DFT results

We ran r2SCAN on the yttrium thorium tungsten nitride YThW2N6 (space group R32) and found that its volume is 12.2 Å³/atom.
When alpha-VO(SO4) (space group P4/n) is calculated with r2SCAN+rVV10, the calculated band gap is 1.30 eV.
We ran r2SCAN on AgUO6P (space group P4/nmm) and found that its volume is 20.9 Å³/atom.
When the copper vanadium oxide Cu2V2O7 (space group C2/m) is calculated with PBEsol, the calculated least direct gap is 0.69 eV.
We ran r2SCAN on GdMoO3 (space group Pnma) and found that its density is 8.05 g/cm³ and its cohesive energy is 6.39 eV/atom.
We ran r2SCAN on KMoSe2 (space group Cmmm) and found that its energy of formation is -0.82 eV/atom.
We ran r2SCAN on AgIrF7 (space group Imma) and found that its density is 4.80 g/cm³, its cohesive energy is 3.34 eV/atom and its states at Fermi level is 0.60 per eV per atom.
When BaVS3 (space group P4/mmm) is calculated with r2SCAN, the volume is 21.4 Å³/atom. In the lab, BaVS3 (P63/mmc) shows a volume of 21.97 Å³/atom (diffraction).
When Ba3Mn4Ni2P6 (space group P-3m1) is calculated with r2SCAN, the net moment is 0.00 μB/atom.
When UB2O6 (space group C2/c) is calculated with r2SCAN+rVV10, the energy above competing phases is -12 meV/atom.
When the sodium lanthanum tungsten oxide NaLaW2O8 (space group I-4) is calculated with r2SCAN, the density is 6.57 g/cm³, the energy above competing phases is -33 meV/atom and the cohesive energy is 6.39 eV/atom.
When the uranium vanadium boride UVB4 (space group Cmmm) is calculated with r2SCAN, the density is 9.16 g/cm³ and the states at Fermi level is 0.38 per eV per atom.
We ran r2SCAN+rVV10 on the copper oxide Cu2O3 (space group R-3c) and found that its calculated least direct gap is 0.72 eV.
We ran PBE on YB3C3 (space group Pmma) and found that its energy of formation is -0.21 eV/atom.
We ran r2SCAN on TiMoPd6 intermetallic (space group P6_3/mmc) and found that its largest atomic moment is 1.65 μB, its magnetisation is 0.21 T, its size of the spin polarisation at Fermi level is 53 % and its lead of parallel spins over the best other order is 66 meV per magnetic atom.
We ran r2SCAN on Sr4CoO5 (space group P21/m) and found that its energy of formation is -2.58 eV/atom.
We ran PBE+U on the zinc iron oxide ZnFe3O4 (space group C2/c) and found that its energy of formation is -1.49 eV/atom.
We ran r2SCAN+rVV10 on Si6C8N3F15 (space group P3) and found that its net moment is 0.00 μB/atom.
We ran r2SCAN on Cs5Nb2Sn10 intermetallic (space group Amm2) and found that its net moment is 0.00 μB/atom.
When the lanthanum copper germanide LaCu2Ge2 (space group I4/mmm) is calculated with PBE, the energy of formation is -0.56 eV/atom.
When CaIr4Ga4 (space group P4/mmm) is calculated with r2SCAN, the shear modulus is 67 GPa and the Young's modulus is 178 GPa.
When LiGe4P3 (space group Amm2) is calculated with PBE, the energy of formation is -0.12 eV/atom.
When MoN2H2 (space group I-42d) is calculated with r2SCAN, the net moment is 0.00 μB/atom.
When RuIrZn2 intermetallic (space group R-3m) is calculated with r2SCAN, the shear modulus is 85 GPa and the Young's modulus is 225 GPa.
When CsErO3H2 (space group Cmc2_1) is calculated with r2SCAN, the volume is 14.6 Å³/atom.
We ran r2SCAN on MgMnNiGa (space group F-43m) and found that its energy above competing phases is 98 meV/atom and its states at Fermi level is 0.23 per eV per atom.
We ran r2SCAN+U on the zinc vanadium chloride ZnVCl4 (space group Pmc2_1) and found that its largest atomic moment is 2.40 μB, its magnetisation is 0.00 T and its lead of parallel spins over the best other order is -127 meV per magnetic atom.
We ran r2SCAN+D4 on SbSO2F5 (space group Cc) and found that its density is 3.25 g/cm³ and its energy above competing phases is 58 meV/atom.
When the strontium ruthenium silicide SrRuSi (space group P4/nmm) is calculated with r2SCAN, the volume is 25.5 Å³/atom.
When WCoSrBaO6 (space group F-43m) is calculated with r2SCAN+U, the largest atomic moment is 2.63 μB, the magnetisation is 0.00 T and the lead of parallel spins over the best other order is -9 meV per magnetic atom.
When SrHgSn intermetallic (space group P6_3mc) is calculated with PBEsol (remark: metallic, and in good metals electrons carry most of the heat), the electronic thermal conductivity by Wiedemann Franz at 300 K is 11.00 W/(m K), the Debye mean of the sound speeds is 2.06 km/s, the highest sound speed in any direction is 3.38 km/s, the lowest sound speed in any direction is 1.62 km/s, the acoustic impedance of a polycrystal is 25.7 MRayl and the least lattice thermal conductivity at 300 K by Cahill's model is 0.41 W/(m K).
We ran r2SCAN on the hafnium chromium carbide HfCrC (space group P4/nmm) and found that its energy of formation is -0.62 eV/atom.